Computed values

We ran DFT-PBEsol on Ba4NiAgO8 (Cmmm) (+1% uniaxial strain along [100]) and found that its density of states within about 0.4 eV of the Fermi level is 0.755 states/eV per atom, its spin polarisation near the Fermi level is -19.58 %, its largest spin moment on one atom is 0.289 μB, its energy relative to the unstrained cell is 0.534 meV/atom and its uniaxial stress, positive in tension is 1.332 GPa.

We ran DFT-r2SCAN on PdCu2Te6 (P-31m) (+1.5% biaxial strain in the (0001) plane, other dimensions held) and found that its mean distance to the nearest neighbour is 2.722 Å, its shortest distance from Cu to its first shell of neighbours is 2.734 Å and its longest distance from Cu to its first shell of neighbours is 2.734 Å.

We ran DFT-r2SCAN on Sr2AuAsO6 (C2/m) and found that its hole mass (harmonic mean over directions) is 2.912 m_e, its shear modulus (Hill average) is 42.94 GPa, its Young's modulus (Hill average) is 115.8 GPa, its Poisson's ratio (Hill average) is 0.348 and its longitudinal speed of sound in a polycrystal is 5.207 km/s.

When C3H5N5 (P21/c) at ambient pressure is measured, the volume is 9.01 Å³/atom (298 K, diffraction). When C3H5N5 (P21/c) (at 1 GPa) is calculated with HSE06+D3(BJ), the volume is 8 Å³/atom.

We ran MS0 on KGaTe2 (I-42d) and found that its volume is 37 Å³/atom.

When Li5CoSeO2 (P4/mmm) is calculated with DFT-r2SCAN (remark: doubtful), the hole mass (harmonic mean over directions) is 3.100 m_e.

When Ti5W (P6/mmm) is calculated with EAM (force field), the elastic constant C44 is 24.24 GPa, the Poisson's ratio (Hill average) is 0.347, the longitudinal speed of sound in a polycrystal is 5.434 km/s, the transverse speed of sound in a polycrystal is 2.630 km/s and the elastic Debye temperature is 336.8 K.

We ran DFT-PBEsol on Rh3Pt4 (Immm) (-2.4% uniaxial strain along [001]) and found that its volume is 14 Å³/atom.

Experiment gives Mg4Nb2O9 (P-3c1) a volume of 10.79 Å³/atom (diffraction). We ran DFT-HSE06 on Mg4Nb2O9 (P321) (P321 order with 8% unlike pairs) and found that its volume is 11 Å³/atom.

We ran MACE-MPA-0 (machine-learned potential) on W5MoN6 (P3m1) and found that its shear modulus (Hill average) is 56.65 GPa, its Young's modulus (Hill average) is 154.6 GPa, its elastic constant C11 is 348.9 GPa, its elastic constant C12 is 219.9 GPa, its elastic constant C13 is 132.0 GPa and its elastic constant C33 is 188.8 GPa.

We ran rSCAN on β-MoB (Cmcm) and found that its density of states within about 0.2 eV of the Fermi level is 0.432 states/eV per atom and its mean Fermi velocity is 5.910 10⁵ m/s.

We ran DFT-HSE06 on A15 triniobium aluminide (-0.5% uniaxial strain along [001]) and found that its density of states within about 0.2 eV of the Fermi level is 1.122 states/eV per atom, its energy relative to the unstrained cell is -1.410 meV/atom and its uniaxial stress, positive in tension is 1.438 GPa.